Computed values

As measured, unstrained GeO2 (rutile, P42/mnm) has a band gap of 4.68 eV (10 K, optical absorption). alpha-PbO2-type GeO2 in Pbcn (-3% biaxial strain in the (010) plane, other dimensions held) was studied in HSE06, where its calculated E_gap equals 5.01 eV.